First-principles data

[PBEsol] cubic Laves phase YCo2 [Fd-3m]: volume per atom = 14.6 Å³ per atom [measured: volume = 15.65 Å³/atom (diffraction)]
[MACE-MPA-0+D3(BJ) (machine-learned potential)] arsenious sulfide [P-1], -1% isotropic strain within the (001) plane: volume per atom = 23.7 Å³ per atom [measured: unstrained As2S3 (P-1): volume = 24.42 Å³/atom (diffraction)]